According to PET-OMAD-S (machine-learned potential), a (100)-oriented surface of Sr4PdPb [Pmn2_1] (t_film = 5.3 Å) has a surface energy of 0.26 J/m².
According to DFT-PBE, a (001)-oriented surface of Ta2NbSi6 [C222] (t_film = 19.7 Å) has a theoretical band gap of 0.00 eV.
According to DFT (LDA), an ultrathin sheet of Pb3SnO4 [Pm] (thickness of 2 layers) (remark: doubtful) has an ionization potential of 5.21 eV.
Experiment gives Li3Sb (Fm-3m) a smallest direct gap of 3.1 eV (film, optical). At the optB88-vdW level, a (110)-oriented surface of Li3Sb [Fm-3m] (t_film = 9.3 Å) shows a theoretical smallest direct gap of 0.946 eV.